First-principles data

Q: What does DFT (PBEsol) give for Nb6BiSb (Pm-3) (-1.5% biaxial strain in the (001) plane, other dimensions held)?
A: The calculated band gap E_g is 0.0 eV.

Q: What does GW (G₀W₀@PBE) give for HfO2 (P42/nmc) (+1% uniaxial strain along [001])?
A: The calculated band gap E_g is 6.2 eV.
In the lab, unstrained HfO2 (phase not stated) shows a band gap of 5.6 eV.

Task: estimate the hybrid DFT (HSE06) result for GeSiO4 (C2).
Answer: calculated band gap E_g 6.3 eV

Q: What does DFT (PBEsol) give for In2NBr (R3m)?
A: The calculated band gap E_g is 0.5 eV.

Task: estimate the revPBE result for ordered Si0.75Ge0.25O2 (R-3) (+3% biaxial strain in the (0001) plane).
Answer: calculated band gap E_g 2.0 eV

Task: estimate the HSE06+D3(BJ) result for ScNbO4 (P-4m2).
Answer: calculated band gap E_g 3.3 eV
Measurements on ScNbO4 (monoclinic wolframite-type, P2/c) find a band gap of 4.8 eV (powder, UV-vis diffuse reflectance).

Q: What does DFT (r2SCAN) give for SnO2 (R32)?
A: The calculated band gap E_g is 2.6 eV.
In experiments on SnO2 (tetragonal), the band gap is 3.6 eV (bulk value).

Task: estimate the DFT (LDA) result for Mo2VReS8 (Pmm2) (+3% biaxial strain in the (010) plane, other dimensions held).
Answer: calculated band gap E_g 0.0 eV